First-principles data

At the PET-MAD-S 1.6 (machine-learned potential) level, NbRu2Ti (Fm-3m) shows a formation energy of -0.56 eV/atom.
At the rVV10 level, Sn2S3Se (C2/m) shows a formation energy of -0.43 eV/atom.
At the r2SCAN meta-GGA level, Cd3PBrI2 (Pm) (+1.5% uniaxial strain along [010]) shows a longest distance from Br to its first shell of neighbours of 2.867 Å and a mean transverse strain of -0.537 %.
According to HSE06 hybrid DFT, CsRbAu2O4 (Amm2) (pressurized to 3 GPa) (remark: without LO-TO splitting) has a highest zone-center phonon frequency of 648 cm-1.
At the HSE06 hybrid DFT level, InAl4PAs4 (R3m) (-1.5% uniaxial strain along [0001]) shows a theoretical smallest direct gap of 1.948 eV.
At the DFT (PBEsol) level, LiGaSn2O6 (R3) shows an elastic constant C13 of 80.60 GPa, an elastic constant C33 of 232.0 GPa, an elastic constant C44 of 80.53 GPa, a Poisson's ratio (Hill average) of 0.260, a longitudinal speed of sound in a polycrystal of 6.392 km/s and a transverse speed of sound in a polycrystal of 3.642 km/s.
According to SevenNet-0 (machine-learned potential), Ga2BiPO8 (Cmmm) has a bulk modulus of 124 GPa.
According to DFT-LDA, Zn7S2Te5 (R3m) has a formation energy of -0.51 eV/atom.
According to r2SCAN+rVV10, SnGe3SeS2Te (Pm) has a density of 5.086 g/cm³, a mean distance to the nearest neighbour of 2.534 Å, a lattice constant a of 4.739 Å, a lattice constant b of 3.860 Å, a lattice constant c of 10.84 Å and a β of the conventional cell of 90.47 °.
According to DFT-LDA, HfSnGe2O8 (Cmm2) has a mean electron effective mass of 0.28 m_e.
At the MS1 level, rhombohedral LaAlO3 (R-3c) (+0.8% uniaxial strain along [0001]) shows a theoretical band gap of 4.52 eV. In experiments on unstrained LaAlO3 (R-3c), the band gap is 5.6 eV (single crystal, optical measurement).
According to r2SCAN meta-GGA, Li2ZnSnSe2Te2 (C2) (remark: doubtful) has a static dielectric constant of 9.3.